[PBEsol] TiNbW2Co8 in P3m1, no. 156, biaxial ε∥ = +0.75%, (11-20) plane: net magnetic moment = 0.15 μB per atom
[PBEsol] NaMgNdHg in F-43m, no. 216, under uniaxial strain of -1% in the [001] direction (remark: not the ground state): net magnetic moment = 1.03 μB per atom
[PBE+U] Mg2CrNO6 in Cmcm, no. 63: net magnetic moment = 0.00 μB per atom
[PBE] HfCoNiSi2 in I-4m2, no. 119, sheared by +2.25% between the [100] and [001] axes: net magnetic moment = 0.17 μB per atom
[r²SCAN] Cu2CrF5 in C2/c, no. 15: net magnetic moment = 0.38 μB per atom
[PBEsol] Mn3Cu3Sn2 in P4mm, no. 99: net magnetic moment = 0.97 μB per atom
[PBE] La2NiMnS6 in Fm-3m, no. 225, external pressure of 7.5 GPa: net magnetic moment = 0.34 μB per atom
[revPBE] Bi2IrFeO6 in P4mm, no. 99: net magnetic moment = 0.48 μB per atom
[PBE+U] NaNiAlF6 in P321: net magnetic moment = 0.22 μB per atom
[PBEsol] FeOsBi2I2 in P2/m, +1.5% biaxial strain in the (100) plane: net magnetic moment = 0.13 μB per atom
[PBEsol] Mn2PCl in P3m1, no. 156, ↑↓↑↓ spin stacking of (0001) planes (remark: doubtful): net magnetic moment = 0.49 μB per atom
[r²SCAN] FePt in Pm-3m (remark: not the ground state): net magnetic moment = 1.78 μB per atom [lab value: FePt (P4/mmm): net moment 1.7 μB/atom]
[LDA] Co4InTl in P-6m2, no. 187: net magnetic moment = 0.62 μB per atom
[BLYP] strontium cobalt tungstate in I4/m, no. 87: net magnetic moment = 0.30 μB per atom
[PBE+U] CaHgFeF6 in P-31c: net magnetic moment = 0.00 μB per atom
[PBEsol] MnHg in P4/mmm, no. 123, in the unit cell of PdHg: net magnetic moment = 1.84 μB per atom